{"compound": "antiperovskite InNi3N", "system": "Cd_In center, 1 out of 8", "method": "PBEsol", "electronic density of states near the Fermi level (within about 0.4 eV) [states/eV per atom]": 0.501}
{"compound": "Al4Ni3Pt", "space_group": "I4/mmm", "system": "Al_Pt⁰ center, 32-atom supercell, elemental reference states", "method": "PBEsol", "formation energy E_f [eV]": 2.46}
{"compound": "HfPt8", "space_group": "I4/mmm", "system": "(100) surface, 12.6 Å film", "method": "r2SCAN", "work function φ [eV]": 5.26}
{"compound": "Ni7Co4Fe", "space_group": "P-1", "method": "PBEsol+DMFT", "theoretical E_gap [eV]": 0.00}
{"compound": "BaSrPdAg", "space_group": "F-43m", "system": "Ni substituting for Ag, 1 in 8", "method": "r2SCAN", "energy of substitution [eV]": 1.01}
{"compound": "MgZrIrIn", "space_group": "F-43m", "method": "SCAN+rVV10", "harmonic mean of the directional hole effective masses [m₀]": 0.531}
{"compound": "TaAs(10-10) surface", "space_group": "P63/mmc", "system": "17.3-Å-thick slab", "method": "HLE17", "work function φ [eV]": 5.30}
{"compound": "V4Li2Na2SeS7", "space_group": "Cm", "method": "PBEsol", "bulk modulus B0 [GPa]": 82}
{"compound": "W3Nb5", "space_group": "P4/mmm", "system": "Va_Nb⁰ center (site 1 of 3), supercell of 32 atoms, under niobium-rich conditions", "method": "HSE06", "remark": "doubtful: it includes the strain energy of another functional's geometry", "formation energy E_f [eV]": 5.54}
{"compound": "Rh3Sc", "space_group": "Pm-3m", "method": "r2SCAN+SOC", "electronic density of states near the Fermi level (within about 0.2 eV) [states/eV per atom]": 0.825, "average Fermi velocity [10⁵ m/s]": 4.238}
{"compound": "Na4Cd4P2BiSb", "space_group": "Pm", "method": "PET-OMat-S (machine-learned potential)", "G_Hill [GPa]": 15.23, "modulus of elasticity (Hill average) [GPa]": 39.87, "frequency of the highest optical mode at Γ in the computed cell [cm-1]": 248.7, "ΔH_mix relative to Na2Cd2PSb (R3m) and Na2Cd2PBi (R3m) [meV/atom]": 0.858, "Poisson's ratio (Voigt–Reuss–Hill average)": 0.309, "longitudinal wave velocity of the polycrystalline aggregate [km/s]": 3.337}
{"compound": "SnS", "space_group": "Cmc21", "system": "free-standing 2D crystal, layer count 5", "method": "HISS", "theoretical E_gap [eV]": 1.79, "observed": "SnS (Pnma): optical gap 1.81 eV (film, 2 layers, 0.8 nm, optical absorbance)"}
{"compound": "GaNiCoHf(110) surface", "space_group": "F-43m", "system": "4.2-Å-thick slab", "method": "r2SCAN+rVV10", "remark": "doubtful", "electronic density of states near the Fermi level (within about 0.2 eV) [states/eV per atom]": 0.567}
{"compound": "SnS2", "space_group": "Fd-3m", "method": "HSE06", "heat of formation [eV per atom]": -0.41, "observed": "SnS2 (berndtite, P-3m1): formation enthalpy -40 kcal/mol"}
{"compound": "Sc2VC2", "space_group": "C2/c", "method": "AM05", "electronic density of states near the Fermi level (within about 0.2 eV) [states/eV per atom]": 0.575}
{"compound": "SnTi3", "space_group": "Pm-3m", "system": "Rh_Ti center, 1 out of 24", "method": "PBEsol", "electronic density of states near the Fermi level (within about 0.4 eV) [states/eV per atom]": 1.416}
{"compound": "VMn2Se3", "space_group": "Pm", "system": "Fe substituting for Mn (8-fold site), 1 in 8", "method": "HSE06", "theoretical largest gap near EF [eV]": 0.282, "theoretical HOMO-LUMO gap [eV]": 0.282, "total magnetic moment per cell [μ_B]": 1, "max. atomic spin moment ms [μ_B]": 4.144}
{"compound": "Ga3Al2N2P3", "space_group": "I-4m2", "system": "(100) surface, 7.2 Å film", "method": "HSE06", "remark": "doubtful: the cells may differ in a second way, such as a distortion that only some of them made, so their differences needn't come from the stated change", "theoretical E_gap [eV]": 1.33}
{"compound": "Cu3SbSe4", "space_group": "I-42m", "system": "Hf_Sb center, 1 out of 4", "method": "PBEsol", "energy of substitution [eV]": -2.35}
{"compound": "AlInPt2Mg4", "space_group": "P-6m2", "method": "r2SCAN", "lattice parameter a [Å]": 4.513, "c-axis lattice parameter [Å]": 8.476, "calculated density [g/cc]": 6.987, "mean NN distance [Å]": 2.698, "minimum interatomic distance [Å]": 2.606}
{"compound": "AlAuS2(010) surface", "space_group": "P2/c", "system": "10.6-Å-thick slab", "method": "HSE03", "remark": "doubtful: it includes the strain energy of another functional's geometry", "surface energy per unit area [J/m2]": 0.13}
{"compound": "GaInSeTe", "space_group": "P63mc", "method": "HSE06+D3", "theoretical Eg (direct) [eV]": 1.327}
{"compound": "Zn3CdS2Se2", "space_group": "P-4m2", "system": "N_S center, 1 out of 8", "method": "PET-OMAD-S (machine-learned potential)", "energy of substitution [eV]": 2.78}
{"compound": "SnPb2STe2", "space_group": "P-3m1", "system": "P_S center, 1 out of 4", "method": "r2SCAN", "theoretical HOMO-LUMO gap [eV]": 0.000}